| Compound | Space group | Functional | Result | experiment |
|---|---|---|---|---|
| GaCrTe₃ | P2₁/m | r2SCAN+rVV10 | largest sphere-integrated spin magnetic moment 3.18 μ_B | - |
| FeNiP | I-4m2 | r²SCAN | largest sphere-integrated spin magnetic moment 2.19 μ_B | - |
| Li3Ni2SbO6 | C2/m | r2SCAN+U | largest sphere-integrated spin magnetic moment 1.69 μ_B | ordered moment = 1.62 μB (for Ni, at a low temperature, by neutron diffraction, on a powder) |
| LaInIrO₆ | P-31c | r²SCAN | largest sphere-integrated spin magnetic moment 1.13 μ_B | - |
| Y₂CoAl₃ | R-3m | r²SCAN | largest sphere-integrated spin magnetic moment 1.53 μ_B | - |
| Ca₂CrO₄ | Pna2₁ | r2SCAN+U | largest sphere-integrated spin magnetic moment 1.54 μ_B; min E(other magnetic orders) − min E(altermagnetic orders) -1.8 meV per magnetic atom | - |
| Mn₃TeO₈ | Cmc2₁ | r2SCAN+U | largest sphere-integrated spin magnetic moment 3.32 μ_B; min E(other magnetic orders) − min E(altermagnetic orders) -5.5 meV per magnetic atom | - |
| Ti₁₀Nb₄Ga | C2/m | r²SCAN | largest sphere-integrated spin magnetic moment 1.11 μ_B | - |
| ScMn2Pd9 | P4/mmm | r²SCAN | largest sphere-integrated spin magnetic moment 4.18 μ_B | - |
| LiGaV4O8 | I-4 | r2SCAN+U | largest sphere-integrated spin magnetic moment 1.45 μ_B; min E(other magnetic orders) − min E(altermagnetic orders) -2.4 meV per magnetic atom | - |
| Cr₅P₃ | P6₃/mcm | r²SCAN | largest sphere-integrated spin magnetic moment 2.41 μ_B | - |
| SrCo3O6 | C2/m | r2SCAN+U | largest sphere-integrated spin magnetic moment 1.04 μ_B | - |